Computed values

* MnIn2 (P4/mmm): DFT-PBEsol net moment 0.7 μB per atom
* europium selenide EuSe2 (P4/nmm, tetragonal): HSEsol net moment 2.1 μB per atom [measured: EuSe2 (tetragonal, I4/mcm): saturation moment per atom 2.333 μB (single crystal, in a saturating field, 2 K, isothermal magnetisation)]
* VPtS3Se (P3m1, trigonal), FM spin arrangement: rev-vdW-DF2 net moment 0.2 μB per atom
* strontium calcium cobalt sulfide Sr2CaCoS6 (P21/c, monoclinic), AFM, alternating (001) planes: DFT-r2SCAN net moment 0.0 μB per atom
* CoNi4Ag3 (P4mm): DFT-PBEsol net moment 0.5 μB per atom
* CrAu2 (I4/mmm), -1.2% uniaxial strain along [001]: LDA (VWN) net moment 0.0 μB per atom
* manganese platinum germanide MnPtGe (P63/mmc, hexagonal): DFT-r2SCAN net moment 1.4 μB per atom [measured: MnPtGe (P-62c): saturation moment per atom 1.1 μB (powder, 1.8 K, SQUID magnetometry)]
* Y5CoHg4 intermetallic (P4/mmm, tetragonal): DFT-PBEsol net moment 0.0 μB per atom
* Cs2NaVClF5 (I4mm, tetragonal), FM spin arrangement: DFT-PBEsol net moment 0.2 μB per atom
* cesium nickel fluoride Cs2NiF4 (I4/mmm, tetragonal): WC net moment 0.0 μB per atom
* Ni5Cu3 intermetallic (Cmmm, orthorhombic): DFT-PBEsol net moment 0.2 μB per atom
* Co8PtIr intermetallic (P3m1, trigonal): DFT-PBEsol net moment 1.4 μB per atom